First-principles data

Within PET-OMAD-S+D3(BJ) (machine-learned potential), 2H-stannic sulfide (space group P$\bar{3}$m1) (uniaxial strain ε = -1% along [1$\bar{1}$00]) is found to have a lattice thermal conductivity at 300 K, averaged over x, y and z of 10.22 W/m·K, a phonon thermal conductivity perpendicular to the c-axis at 300 K of 13.89 W/m·K, a c-axis lattice thermal conductivity at 300 K of 2.887 W/m·K and a direction-averaged lattice contribution to the thermal conductivity at 300 K with every element isotopically pure of 10.51 W/m·K. When SnS2 (P-3m1) is measured, the thermal conductivity is 3.45 W/(m K) (nanostructure, 16 nm, in the basal plane, 295 K, microfabricated thermoelectric measurement platform).